| formula | symmetry | measured | theory | remark | ρab (phonon-limited, 300 K) [micro-ohm cm] | c-axis ρe-ph at 300 K [micro-ohm cm] | electron-phonon coupling strength λ | electron mean free path λ (300 K) [nm] |
|---|---|---|---|---|---|---|---|---|
| hexagonal HfMoSi (hafnium molybdenum silicide) | P-62m | - | r2SCAN | doubtful | 171.5 | 77.19 | 0.912 | 1.403 |
| rhombohedral Nb | R-3m | Nb (Im-3m): resistivity = 14 μΩ cm (single crystal, 300 K, dc four-lead); Nb (bcc, Im-3m): resistivity = 15 μΩ cm (293 K), electron–phonon coupling constant = 1.04 (tunnelling, proximity electron tunneling spectroscopy) | PBEsol | - | 17.83 | 17.49 | 1.683 | 2.556 |
| tetragonal ZrSb2 (zirconium antimonide) | I4/mcm | - | r2SCAN | doubtful | 59.84 | 51.77 | 0.112 | 17.69 |
| tetragonal intermetallic VTaNb | I4mm | - | r2SCAN | - | 29.85 | 46.65 | 1.513 | 1.647 |
| hexagonal TiAlSi (titanium aluminum silicide) | P-62m | - | r2SCAN | - | 86.36 | 62.16 | 1.014 | 2.951 |
| ZrAl2Si | I-4m2 | - | r2SCAN | - | 27.78 | 60.79 | 0.247 | 12.58 |
| hexagonal Zr2ZnN (zirconium zinc nitride) | P63/mmc | - | PBEsol | - | 34.07 | 69.37 | 0.624 | 4.982 |
| hexagonal intermetallic Li3Zn | P63/mmc | - | r2SCAN | - | 18.86 | 14.96 | 0.558 | 7.011 |